First-principles data

At the SevenNet-l3i5 (machine-learned potential) level, LiSi2As3 in Imm2 shows a bulk modulus of 59 GPa.
At the GGA-PBEsol level, rhombohedral SrY₂Al₉ in R3̄m shows a bulk modulus of 73 GPa.
At the PET-OMat-S (machine-learned potential) level, Ti2ZrVGe2 in P-4m2 shows a bulk modulus of 122 GPa.
According to MACE-MPA-0 (machine-learned potential), monoclinic Rb₂Li₂PbO₄ in C2/m has a bulk modulus of 57 GPa.
At the PET-OMat-S (machine-learned potential) level, Ag2CuIn in P4/mmm shows a bulk modulus of 89 GPa.
At the GGA-PBEsol level, orthorhombic LuWO₄ in Cmmm shows a bulk modulus of 201 GPa.
According to GGA-PBEsol, InB2AlP4 in Pm has a bulk modulus of 96 GPa.
According to GGA-PBEsol, monoclinic NaLa₂AgTe₄ in P2/m has a bulk modulus of 40 GPa.
According to MACE-MPA-0 (machine-learned potential), trigonal NbTiN in P31m has a bulk modulus of 237 GPa.
At the r²SCAN level, YCuTe2O8 in P-1 shows a bulk modulus of 93 GPa.
At the MACE-MPA-0 (machine-learned potential) level, monoclinic K₂CaZn₂Te₄ in C2/m shows a bulk modulus of 18 GPa.
At the EAM (force field) level, trigonal MoCo₂Au₂ in P3̄m1 shows a bulk modulus of 153 GPa.
According to GGA-PBEsol, tetragonal Ti₂ZrNi₄Sb₄ in I4̄2m has a bulk modulus of 125 GPa.
When BaSi2 (Pnma) is measured, the bulk modulus is 27.94 GPa (powder, high-pressure X-ray diffraction). At the PET-OMAD-S (machine-learned potential) level, trigonal BaSi2 in P-3m1 shows a bulk modulus of 52 GPa.
According to SevenNet-l3i5 (machine-learned potential), Fe2Co3Si in P-3m1 has a bulk modulus of 265 GPa.
According to GGA-PBEsol, MgZn5Se6 in P3m1 has a bulk modulus of 61 GPa.